Calculations on LaYSn2Sb2O12 in P31m, No. 157 (under biaxial strain of +1.5% in the (0001) plane) with PBEsol yield an average volume per atom of 14.0 Å³ per atom. Calculations on Hf3Fe4In in R-3m, No. 166 with r²SCAN+rVV10 yield an average volume per atom of 14.8 Å³ per atom. With PET-MAD-S 1.6 (machine-learned potential), we obtain for AuIn in P2_1/m, No. 11 an average volume per atom of 21.3 Å³ per atom. Calculations on Hf4TiAl3 in Fmmm (+4.5% biaxial strain in the (001) plane) with PBEsol yield an average volume per atom of 19.5 Å³ per atom. With r²SCAN, we obtain for SiO2 in Ama2 an average volume per atom of 15.2 Å³ per atom. When SiO2 (P3221) is measured, the volume is 12.55 Å³/atom (diffraction). With EAM (force field), we obtain for Ti7CoCu8 in Pmm2, No. 25 (+1.5% strain applied along the [001] axis) an average volume per atom of 14.5 Å³ per atom. With PBEsol, we obtain for FeMnAl2 in P4/mmm an average volume per atom of 12.0 Å³ per atom. Calculations on Nb2MoCrN4 in P-6m2, No. 187 with HSE06 yield an average volume per atom of 9.7 Å³ per atom. Calculations on MgZn3Se4 in Pm with BLYP+U+D4 yield an average volume per atom of 23.9 Å³ per atom. Calculations on BaHfP2 in R-3m, No. 166 with r²SCAN+SOC yield an average volume per atom of 24.5 Å³ per atom. Calculations on Ga4BN2As3 in R3m, No. 160 with PET-OMAD-S (machine-learned potential) yield an average volume per atom of 16.7 Å³ per atom. With HSEsol, we obtain for MoMn2Al5 in I4/mmm, No. 139 (-4.5% strain applied along the [100] axis) an average volume per atom of 14.2 Å³ per atom. With r²SCAN, we obtain for MoAs in P6_3/mmc, No. 194 an average volume per atom of 16.2 Å³ per atom. With LDA, we obtain for Ca3In2As4 in C2/m, No. 12 an average volume per atom of 24.0 Å³ per atom. With r²SCAN+rVV10, we obtain for Zr4C2AsSe in P-6m2, No. 187 an average volume per atom of 16.4 Å³ per atom. With r²SCAN, we obtain for Ag4In4Se5S3 in P1 (+2% biaxial strain in the (001) plane) an average volume per atom of 27.2 Å³ per atom.